First-principles data

crystal	symmetry	system	theory	remark	result	expt.
orthorhombic GeTi2O6	C222	-	rigid-ion Morse (force field)	-	G_VRH 18.59 GPa; Hill-averaged Young's modulus 52.45 GPa; Poisson's ratio from the Hill-averaged bulk and shear moduli 0.411; polycrystalline longitudinal sound velocity 6.814 km/s; polycrystalline transverse sound velocity 2.654 km/s; Debye temperature from elastic wave velocities 338.8 K	-
Ni3Cu3Sn2	Amm2	-	MACE-MPA-0 (machine-learned potential)	-	G_VRH 49.15 GPa; Hill-averaged Young's modulus 131.0 GPa	-
2H-WTe2	P63/mmc	-	rVV10	-	G_VRH 28.00 GPa; Hill-averaged Young's modulus 68.20 GPa; C11 119.6 GPa; C12 26.29 GPa; C13 13.90 GPa	WTe2 (Pmn21): Young's modulus = 149.1 GPa (monolayer)
tetragonal Mg4PbP2Bi2	P4/mmm	-	MACE-MPA-0 (machine-learned potential)	-	G_VRH 13.20 GPa; Hill-averaged Young's modulus 35.82 GPa; C11 65.95 GPa; C12 34.38 GPa; C13 31.00 GPa; C33 53.40 GPa	-
monoclinic Ga3In5Te8	C2	-	PET-OMAD-S (machine-learned potential)	-	G_VRH 15.56 GPa; Hill-averaged Young's modulus 38.40 GPa; Poisson's ratio from the Hill-averaged bulk and shear moduli 0.234; polycrystalline longitudinal sound velocity 2.651 km/s; polycrystalline transverse sound velocity 1.562 km/s; Debye temperature from elastic wave velocities 167.0 K	-
Y4PN3	Pm-3m	-	PBE	-	G_VRH 94.87 GPa; Hill-averaged Young's modulus 227.1 GPa; C11 261.5 GPa; C12 56.61 GPa; C44 90.13 GPa	-
tetragonal W2TeO9	P4/mmm	-	PET-OMat-S (machine-learned potential)	-	G_VRH 130.0 GPa; Hill-averaged Young's modulus 317.4 GPa; C11 567.0 GPa; C12 10.25 GPa; C13 -1.46 GPa; C33 554.5 GPa	-
ZnSnAs2	P3m1	-	PET-OMat-S (machine-learned potential)	-	G_VRH 25.32 GPa; Hill-averaged Young's modulus 64.93 GPa; C11 93.18 GPa; C12 42.46 GPa; C13 19.69 GPa; C33 98.36 GPa	ZnSnAs2 (I-42d): Young's modulus = 97.7 GPa
orthorhombic Hg2CdMgSe4	Pmm2	-	PET-MAD-S 1.6 (machine-learned potential)	-	G_VRH 14.01 GPa; Hill-averaged Young's modulus 38.20 GPa; Poisson's ratio from the Hill-averaged bulk and shear moduli 0.364; polycrystalline longitudinal sound velocity 3.252 km/s; polycrystalline transverse sound velocity 1.505 km/s; Debye temperature from elastic wave velocities 164.9 K	-
InGaAs2	P3m1	-	PBE	doubtful	G_VRH 27.46 GPa; Hill-averaged Young's modulus 69.72 GPa; C11 85.81 GPa; C12 37.40 GPa; C13 23.37 GPa; C33 115.0 GPa	-
orthorhombic SnGeO4	Cmmm	-	PBEsol+U	-	G_VRH 105.0 GPa; Hill-averaged Young's modulus 271.4 GPa	-
ZrSn3S8	R-3m	-	PBEsol	-	G_VRH 24.39 GPa; Hill-averaged Young's modulus 60.53 GPa; C11 77.57 GPa; C12 22.66 GPa; C13 18.21 GPa	-
rhombohedral SiGe	R-3m	-	PBE	-	G_VRH 55.73 GPa; Hill-averaged Young's modulus 133.6 GPa; C11 155.6 GPa; C12 37.48 GPa; C13 28.85 GPa	-
cubic Ru3NiSi8	Pm-3m	-	PET-OMat-S (machine-learned potential)	-	G_VRH 50.90 GPa; Hill-averaged Young's modulus 138.1 GPa; C11 205.7 GPa; C12 137.1 GPa; C44 66.32 GPa; Poisson's ratio from the Hill-averaged bulk and shear moduli 0.356	-
2H-Si	-	-	PET-MAD-S 1.6 (machine-learned potential)	-	G_VRH 55.53 GPa; Hill-averaged Young's modulus 137.4 GPa; C11 166.6 GPa; C12 53.71 GPa; C13 36.86 GPa; C33 197.3 GPa	Si (Fd-3m): shear modulus = 66.2 GPa, Young's modulus = 165 GPa
TiHfC2	P3m1	-	SevenNet-l3i5 (machine-learned potential)	-	G_VRH 65.94 GPa; Hill-averaged Young's modulus 176.7 GPa; Poisson's ratio from the Hill-averaged bulk and shear moduli 0.340	-
NiTaO4	Cmmm	-	MACE-MPA-0 (machine-learned potential)	-	G_VRH 74.72 GPa; Hill-averaged Young's modulus 189.2 GPa; Poisson's ratio from the Hill-averaged bulk and shear moduli 0.266; polycrystalline longitudinal sound velocity 5.667 km/s; polycrystalline transverse sound velocity 3.200 km/s; Debye temperature from elastic wave velocities 469.3 K	-
EuCdZnP2	P3m1	-	MACE-MPA-0 (machine-learned potential)	-	G_VRH 30.56 GPa; Hill-averaged Young's modulus 78.68 GPa; C11 111.5 GPa; C12 40.52 GPa; C13 42.02 GPa; C33 86.47 GPa	-
cubic Ge3N4	I-43d	-	PBEsol	-	G_VRH 99.97 GPa; Hill-averaged Young's modulus 254.8 GPa; C11 261.1 GPa; C12 152.0 GPa; C44 149.8 GPa	Ge3N4 (Fd-3m): shear modulus = 188 GPa (laser ultrasonics)
α-Ti	-	-	spline MEAM (force field)	-	G_VRH 47.98 GPa; Hill-averaged Young's modulus 126.1 GPa; C11 175.6 GPa; C12 97.05 GPa; C13 74.28 GPa; C33 176.1 GPa	shear modulus = 45 GPa, Young's modulus = 120 GPa (polycrystal, 99.4 wt.% purity), C11 = 162.4 GPa (single crystal), C12 = 92 GPa (hcp), C13 = 69 GPa (hcp, single crystal, 298 K), C33 = 181 GPa (hcp alpha, single crystal, ultrasonic)
TiSiC2	P63mc	-	SevenNet-l3i5 (machine-learned potential)	-	G_VRH 56.17 GPa; Hill-averaged Young's modulus 151.4 GPa; C11 260.9 GPa; C12 108.5 GPa; C13 127.7 GPa; C33 240.0 GPa	-
NaLiTaNbO6	R3	-	SevenNet-0 (machine-learned potential)	-	G_VRH 50.02 GPa; Hill-averaged Young's modulus 128.1 GPa; C11 167.9 GPa; C12 50.59 GPa; C13 62.42 GPa; C33 191.8 GPa	-
monoclinic PbIn3Ag3Sb	Pm	-	PET-MAD-S 1.6 (machine-learned potential)	-	G_VRH 12.73 GPa; Hill-averaged Young's modulus 35.45 GPa; Poisson's ratio from the Hill-averaged bulk and shear moduli 0.392; polycrystalline longitudinal sound velocity 2.910 km/s; polycrystalline transverse sound velocity 1.225 km/s; Debye temperature from elastic wave velocities 142.2 K	-
tetragonal Ga2PAs	P-4m2	lattice fixed to that of In2PAs	GFN1-xTB (tight binding)	-	G_VRH 25.42 GPa; Hill-averaged Young's modulus 58.37 GPa; C11 63.70 GPa; C12 6.85 GPa; C13 12.75 GPa; C33 56.65 GPa	-